Simulation summary

Formula & Space group & Case & Method & Remark & Result & experimental value \\
\hline
cubic Ba$_4$Al$_6$O$_{12}$Te & I$\bar{4}$3m & - & r²SCAN+rVV10 & - & formation energy -3.3 eV per atom & - \\
triclinic In$_6$Al$_6$SbAs$_{11}$ & P1 & - & r²SCAN+rVV10 & - & total magnetic moment per atom 0.0 μB per atom & - \\
Ni4Pt5 & C2/m & (11-2) surface & DFT-r2SCAN & - & E$_{vac}$ − E$_F$ 5.0 eV & - \\
orthorhombic Cs$_3$WAsSe$_3$ & Pnma & - & DFT-HSE06 & - & calculated minimum vertical gap between the valence and conduction bands 2.15 eV; calculated E$_g$ (with SOC) 2.12 eV & - \\
orthorhombic Y$_2$ThRu & Pnma & (010) surface plane & DFT-r2SCAN & on (010), C next to Y, H to Th and Y & r2SCAN dissociative adsorption energy of CH$_4$ (adjacent fragments) -1.23 eV & - \\
monoclinic TiV$_2$WO$_{10}$ & P2$_1$ & element: Li & r²SCAN+U & - & mean lithium binding energy at interstitial sites 2.43 eV; average Li intercalation voltage 2.43 V; volume increase of the Li-filled structure relative to the unfilled host -2.8 %; inserted Li per f.u. 1; energy above competing phases after full Li insertion 67 meV/atom & - \\
Rh2SnAs & P21 & - & r²SCAN+rVV10 & - & B$_0$ 79 GPa & - \\
full-Heusler LiIrGa$_2$ & - & - & DFT-r2SCAN & - & cell volume per atom 14 Å3/atom & volume 13.53 Å³/atom (diffraction) \\